DFT results

formula	symmetry	case	experiment	functional	remark	calculated band gap [eV]
HgPb$_2$S$_3$	Cmcm	-	-	TPSSh	-	0.72
RuTi$_2$	P4/mmm	-	-	OFR2	-	0.00
TaAgPtZn	I-4m2	-	-	optB86b-vdW	-	0.00
GePbSi$_6$	Cm	-	-	LDA	doubtful: the gap is so narrow that the bands may be crossed or inverted	0.07
SnGeSSe	Cm	-	-	HSE06	-	0.53
Ag$_2$MgSe$_4$Ti	I-4	-	-	HSE06	-	2.09
wurtzite InAs	P63mc	-	InAs (wurtzite, P63mc): band gap = 0.48 eV (nanostructure, 10 K, polarized photocurrent spectroscopy)	B3PW91	-	0.57
ClO$_2$Rb	Cmcm	biaxially strained by +1% in the (001) plane	-	N12-SX	-	4.40
Cs$_2$InP	Amm2	-	-	PBEsol	-	0.26
STeW	C2/m	-	-	HSE06	-	0.00
CaMgO$_2$	R-3m	at the lattice parameters of MgCdO$_2$	-	vdW-DF2	-	4.27
AsCaClMg	R-3m	1.5 GPa	-	DD-r2SCANH	-	3.41
zinc-blende CdSe	F-43m	[110] axis strained uniaxially by +3%	unstrained CdSe (zincblende, F-43m): band gap = 1.7 eV (300 K)	PBEsol	-	0.40
HfN$_2$Sr	P4/nmm	-	-	ωB97X	-	7.30
La4PAsSb2	P2/m	-0.5% uniaxial strain along [001]	-	HSE06	-	0.00
CdHg$_3$S$_8$Zn$_4$	P3m1	-	-	B1WC	-	1.24
WInO4	C2/m	-	-	LDA	-	0.68
Cl$_4$F$_2$Rb$_2$Sn	C2/m	-	-	HSE06	-	4.95
Cs2SeSO5	P1	-	-	DD-r2SCANH	-	7.58
AuBa$_2$In$_3$	Cm	biaxially strained by -1.5% in the (001) plane	-	HSE06	-	0.00
BaZnO2	Cmcm	-	-	PBEsol	-	2.26
CNRb	Pmmn	-	-	rSCAN	-	5.77
ordered Cd$_{0.2}$Zn$_{0.8}$O	R3m	biaxially strained by +2% in the (0001) plane	-	DD-r2SCANH	-	2.26
F$_6$HfMg	C2/m	at the lattice parameters of MgTiF$_6$	-	HSE06	-	10.04